Calculated properties

r²SCAN run on Al4P2AsSb [I-4], Si_P (site 1 of 2), 1-in-8 replacement (remark: doubtful) finished: calculated widest DOS gap near the Fermi level EF = 0.835 eV
HSE run on Cs3Na3As2 [R-3m], Sb_As, 1-in-8 replacement finished: calculated widest DOS gap near the Fermi level EF = 0.776 eV, calculated gap between the highest occupied and lowest unoccupied levels = 0.776 eV
HSE run on Cs3PS3 [R3m], Cs_i^{0}, 56 atoms/cell finished: calculated widest DOS gap near the Fermi level EF = 1.643 eV, calculated gap between the highest occupied and lowest unoccupied levels = 1.153 eV, total magnetization of the cell = 1 μB, maximum local spin moment = 0.215 μB
DD-r2SCANH run on triclinic CaSi2O5, Ga_Si (site 5 of 5), 1-in-8 replacement (remark: doubtful) finished: calculated widest DOS gap near the Fermi level EF = 4.098 eV
HSE run on hafnium titanate [Pnc2], Pd_Ti, 1-in-4 replacement finished: calculated widest DOS gap near the Fermi level EF = 3.099 eV, calculated gap between the highest occupied and lowest unoccupied levels = 3.099 eV; vs experimental value: HfTiO4 (orthorhombic, Pbcn): optical gap 3.42 eV (nanostructure, nanocrystalline sputtered film, allowed indirect transition, optical transmission)
DSH run on Tl5F3Br2 [C2/m] finished: calculated widest DOS gap near the Fermi level EF = 3.577 eV, calculated gap between the highest occupied and lowest unoccupied levels = 3.577 eV
r²SCAN run on naquite (iron monosilicide) finished: calculated widest DOS gap near the Fermi level EF = 0.324 eV, calculated gap between the highest occupied and lowest unoccupied levels = 0.324 eV; vs experimental value: band gap 0.05 eV (B20 (ε))
HSE run on Pb5STe4 [C2/m], V_Pb^{0} (site 2 of 3), 30 atoms/cell finished: calculated widest DOS gap near the Fermi level EF = 1.347 eV, calculated gap between the highest occupied and lowest unoccupied levels = 0.000 eV
r2SCAN+D4 run on LaAgSeTe [R-3m] finished: calculated widest DOS gap near the Fermi level EF = 1.793 eV, calculated gap between the highest occupied and lowest unoccupied levels = 1.793 eV
N12-SX run on H4MnPO5F [P-1], neutral O vacancy (site 5 of 5), 24-atom cell finished: calculated widest DOS gap near the Fermi level EF = 3.995 eV, calculated gap between the highest occupied and lowest unoccupied levels = 3.995 eV, total magnetization of the cell = 10 μB, maximum local spin moment = 4.563 μB
HSE run on Ba3PtO4 [I4/mmm], V_Ba^{0} (4-fold site), 32 atoms/cell finished: calculated widest DOS gap near the Fermi level EF = 2.175 eV, calculated gap between the highest occupied and lowest unoccupied levels = 0.362 eV, total magnetization of the cell = 2 μB, maximum local spin moment = 0.544 μB
SG4 run on CdZn5S2Se4 [P3m1], Cl substituting for Se (site 1 of 4), 1 in 12 finished: calculated widest DOS gap near the Fermi level EF = 1.049 eV, calculated gap between the highest occupied and lowest unoccupied levels = 0.000 eV
HSE run on Mg2ScNbO6 [R3], P_O (site 1 of 2), 1-in-24 replacement finished: calculated widest DOS gap near the Fermi level EF = 1.900 eV, calculated gap between the highest occupied and lowest unoccupied levels = 1.900 eV, total magnetization of the cell = 1 μB, maximum local spin moment = 0.441 μB
r²SCAN run on Rb5H3Cl2 [C2/m], neutral Cl vacancy, 30-atom cell finished: calculated widest DOS gap near the Fermi level EF = 2.012 eV, calculated gap between the highest occupied and lowest unoccupied levels = 0.645 eV
LAK run on Al7P5As2 [R3m] finished: calculated widest DOS gap near the Fermi level EF = 1.958 eV, calculated gap between the highest occupied and lowest unoccupied levels = 1.958 eV
HSE run on MgHg4Te5 [Cm], Al_Hg (site 3 of 4), 1-in-12 replacement finished: calculated widest DOS gap near the Fermi level EF = 0.335 eV, calculated gap between the highest occupied and lowest unoccupied levels = 0.000 eV
HSE run on monoclinic lanthanum orthotantalate [P21/c], Pb_Ta, 25% Pb doping finished: calculated widest DOS gap near the Fermi level EF = 2.047 eV, calculated gap between the highest occupied and lowest unoccupied levels = 1.735 eV, total magnetization of the cell = 1 μB, maximum local spin moment = 0.472 μB
HISS run on stannite Cu2CdGeSe4 [I-42m], Cl substituting for Se, 1 in 16 (remark: doubtful) finished: calculated widest DOS gap near the Fermi level EF = 0.793 eV; vs experimental value: undoped Cu2CdGeSe4 (tetragonal stannite, I-42m): band gap 1.2 eV (single crystal, 300 K, optical absorption)
GW (G0W0 from r2SCAN) run on Se2S [P21], Sb_Se (site 2 of 2), 1-in-24 replacement finished: calculated widest DOS gap near the Fermi level EF = 1.212 eV, calculated gap between the highest occupied and lowest unoccupied levels = 1.212 eV
HSE run on Zn6SeTe5 [Pm], V_Te^{0} (site 1 of 5), 24 atoms/cell finished: calculated widest DOS gap near the Fermi level EF = 1.280 eV, calculated gap between the highest occupied and lowest unoccupied levels = 1.280 eV
HSE run on Hf2SnSe6, vanadium atom occupying a tin lattice site in a sheet, 1-in-4 replacement finished: calculated widest DOS gap near the Fermi level EF = 0.901 eV, calculated gap between the highest occupied and lowest unoccupied levels = 0.901 eV, total magnetization of the cell = 1 μB, maximum local spin moment = 1.148 μB
r2SCAN+rVV10 run on BaCaMnTe3 [Cmcm] (remark: not the ground state) finished: calculated widest DOS gap near the Fermi level EF = 1.110 eV, calculated gap between the highest occupied and lowest unoccupied levels = 1.110 eV
BEEF-vdW run on CdZn5Te6 [P3m1], neutral Zn interstitial, 36-atom cell finished: calculated widest DOS gap near the Fermi level EF = 0.651 eV, calculated gap between the highest occupied and lowest unoccupied levels = 0.651 eV
optB86b-vdW run on GeF2 [P212121], Sn substituting for Ge, 25% Sn finished: calculated widest DOS gap near the Fermi level EF = 3.663 eV, calculated gap between the highest occupied and lowest unoccupied levels = 3.663 eV
HSE run on LiZrPdIn [F-43m], Hg_In, 1-in-8 replacement finished: calculated widest DOS gap near the Fermi level EF = 0.784 eV, calculated gap between the highest occupied and lowest unoccupied levels = 0.000 eV
r²SCAN run on Cd4Se3Te [P3m1], neutral Cd-on-Te antisite (site 1 of 2), 48-atom cell (remark: doubtful: the moment doesn't fit the electron count, so bands are partly filled on this k-mesh) finished: calculated widest DOS gap near the Fermi level EF = 0.468 eV, calculated gap between the highest occupied and lowest unoccupied levels = 0.000 eV
DD-r2SCANH run on KBaSb [P31m] finished: calculated widest DOS gap near the Fermi level EF = 1.604 eV, calculated gap between the highest occupied and lowest unoccupied levels = 1.604 eV
GGA-PBEsol run on Mg3Cd3Zn2O8 [Amm2], Zn_Mg^{0} (site 2 of 3), 32 atoms/cell finished: calculated widest DOS gap near the Fermi level EF = 0.404 eV, calculated gap between the highest occupied and lowest unoccupied levels = 0.404 eV
r2SCAN+rVV10 run on Ga5AlN5As [P3], neutral Ga vacancy (site 3 of 3), 36-atom cell finished: calculated widest DOS gap near the Fermi level EF = 1.396 eV, calculated gap between the highest occupied and lowest unoccupied levels = 0.030 eV
r2SCAN+D3(BJ) run on Ba2ThCu2Se5 [C2/m], V_Cu^{0}, 30 atoms/cell finished: calculated widest DOS gap near the Fermi level EF = 1.041 eV, calculated gap between the highest occupied and lowest unoccupied levels = 0.000 eV
HSE run on H3CuZnO3Cl [P21/m], V_H^{0} (site 1 of 2), 36 atoms/cell (remark: doubtful) finished: calculated widest DOS gap near the Fermi level EF = 1.540 eV
HSE run on Al3BP3As [Pmm2], Sn substituting for P (next to 2 Al and 2 B), 1 in 12 finished: calculated widest DOS gap near the Fermi level EF = 0.498 eV, calculated gap between the highest occupied and lowest unoccupied levels = 0.498 eV, total magnetization of the cell = 1 μB, maximum local spin moment = 0.134 μB